First-principles data

1. TiNbGe<sub>4</sub> (F222): DFT-PBE N(E) within ~0.2 eV of E<sub>F</sub> 0.356 states/eV per atom
2. MoSi<sub>2</sub>C<sub>3</sub> (Imm2): DFT-r2SCAN N(E) within ~0.2 eV of E<sub>F</sub> 0.394 states/eV per atom
3. SbNbS4 (P-6m2): DFT (LDA) N(E) within ~0.2 eV of E<sub>F</sub> 0.681 states/eV per atom
4. Sr<sub>2</sub>TiFeO<sub>6</sub> (Fm-3m), -1.5% uniaxial strain parallel to [110]: DFT-PBEsol (remark: doubtful) N(E) within ~0.2 eV of E<sub>F</sub> 0.317 states/eV per atom, spin polarization around the Fermi energy -99.17 %, maximum site-projected spin moment 1.552 μB, ΔE vs. the undeformed cell 2.375 meV atom⁻¹, tension-positive uniaxial stress -4.549 GPa
5. β-Co: DFT-PBEsol N(E) within ~0.2 eV of E<sub>F</sub> 1.122 states/eV per atom, average electron speed at the Fermi level 3.857 10⁵ m/s, spin polarization around the Fermi energy -73.34 %, polycrystalline shear modulus in the Voigt-Reuss-Hill approximation 118.9 GPa, VRH Young's modulus 305.6 GPa, stiffness matrix element C11 331.9 GPa; vs observed: Young's modulus = 199.7 GPa (β (fcc), 298 K), C11 = 225 GPa (298 K); Co (ε, hexagonal, P63/mmc): shear modulus = 76 GPa
6. TaMoS<sub>2</sub>Se<sub>2</sub> (P3m1): DFT (LDA) N(E) within ~0.2 eV of E<sub>F</sub> 0.439 states/eV per atom
7. Ta2WCN2 (Pm), +2.4% biaxial strain in the (010) plane, other dimensions held: DFT (LDA) N(E) within ~0.2 eV of E<sub>F</sub> 0.156 states/eV per atom
8. MgN<sub>2</sub> (I4/mmm): DFT-r2SCAN N(E) within ~0.2 eV of E<sub>F</sub> 0.509 states/eV per atom, average electron speed at the Fermi level 4.292 10⁵ m/s
9. InC (P6<sub>3</sub>/mmc): PW91 N(E) within ~0.2 eV of E<sub>F</sub> 0.454 states/eV per atom, average electron speed at the Fermi level 5.938 10⁵ m/s
10. InCuO (Cmme), at 6 GPa: r2SCAN+D3(BJ) N(E) within ~0.2 eV of E<sub>F</sub> 0.138 states/eV per atom
11. Cu3Au-type La<sub>3</sub>In, -1% isotropic strain within the (110) plane: DFT-r2SCAN N(E) within ~0.2 eV of E<sub>F</sub> 1.358 states/eV per atom, ΔE vs. the undeformed cell 1.385 meV atom⁻¹, mean in-plane normal stress in the tension-positive convention -0.747 GPa
12. FeIr<sub>2</sub>Sn<sub>3</sub> (Cmmm), lattice fixed to that of FeCo<sub>2</sub>Sn<sub>3</sub>: AM05 N(E) within ~0.2 eV of E<sub>F</sub> 0.843 states/eV per atom, spin polarization around the Fermi energy -66.62 %, maximum site-projected spin moment 1.280 μB
13. Nb2CSi (R-3m), at 10 GPa: RPBE N(E) within ~0.2 eV of E<sub>F</sub> 0.655 states/eV per atom, average electron speed at the Fermi level 4.739 10⁵ m/s
14. SnSi<sub>3</sub>C<sub>2</sub>Ge<sub>2</sub> (Cm), -2% uniaxial strain parallel to [100]: DFT-PBE N(E) within ~0.2 eV of E<sub>F</sub> 0.090 states/eV per atom, ΔE vs. the undeformed cell 4.905 meV atom⁻¹, tension-positive uniaxial stress -4.507 GPa
15. SiSn (Pm-3m): DFT (LDA) N(E) within ~0.2 eV of E<sub>F</sub> 0.564 states/eV per atom, average electron speed at the Fermi level 13.36 10⁵ m/s
16. ZrTi<sub>3</sub>Si<sub>2</sub>Ge<sub>2</sub> (Pmmm), pressurized to 12 GPa: revPBE N(E) within ~0.2 eV of E<sub>F</sub> 0.544 states/eV per atom
17. PbSnTe<sub>2</sub> (Pmma), under biaxial strain of +1% in the (001) plane, other dimensions fixed: LAK (remark: doubtful) N(E) within ~0.2 eV of E<sub>F</sub> 0.054 states/eV per atom
18. TaMoSe2Te2 (P3m1), +1.6% biaxial strain in the (0001) plane: rev-vdW-DF2 N(E) within ~0.2 eV of E<sub>F</sub> 0.524 states/eV per atom, ΔE vs. the undeformed cell 5.939 meV atom⁻¹, mean in-plane normal stress in the tension-positive convention 2.543 GPa
19. HfZr<sub>2</sub>CN<sub>2</sub> (P3m1): DFT-PBE N(E) within ~0.2 eV of E<sub>F</sub> 0.292 states/eV per atom, free-carrier plasma energy averaged over all directions 6.946 eV, in-plane Drude plasma frequency 7.081 eV, intraband plasma frequency ω<sub>p</sub> (E ∥ c) 6.668 eV, orientationally averaged ρλ figure of merit 9.080 10⁻¹⁶ Ω m², in-plane ρλ product 8.711 10⁻¹⁶ Ω m²
20. NbMoS2Se2 (P3m1), -3.6% biaxial strain in the (0001) plane, other dimensions held: DFT (LDA) N(E) within ~0.2 eV of E<sub>F</sub> 0.491 states/eV per atom
21. Rh: DFT-PBE N(E) within ~0.2 eV of E<sub>F</sub> 1.363 states/eV per atom, average electron speed at the Fermi level 5.881 10⁵ m/s, polycrystalline shear modulus in the Voigt-Reuss-Hill approximation 152.4 GPa, VRH Young's modulus 381.9 GPa, stiffness matrix element C11 411.2 GPa, stiffness matrix element C12 181.3 GPa; vs observed: shear modulus = 154.2 GPa, Young's modulus = 378 GPa (fcc, 293 K, dynamic), C11 = 413 GPa (fcc, 300 K), C12 = 194 GPa (fcc, 300 K)
22. TaNbAsP (Imm2), -3% isotropic strain within the (001) plane: TPSS N(E) within ~0.2 eV of E<sub>F</sub> 0.143 states/eV per atom
23. PdPtNi<sub>2</sub> (Pmm2): DFT-PBE N(E) within ~0.2 eV of E<sub>F</sub> 1.757 states/eV per atom, average electron speed at the Fermi level 1.997 10⁵ m/s, spin polarization around the Fermi energy -76.47 %, maximum site-projected spin moment 0.869 μB
24. RhPt<sub>2</sub>Pd<sub>2</sub>Au<sub>3</sub> (P2/m), under biaxial strain of -3% in the (001) plane, other dimensions fixed: DFT (LDA) N(E) within ~0.2 eV of E<sub>F</sub> 1.223 states/eV per atom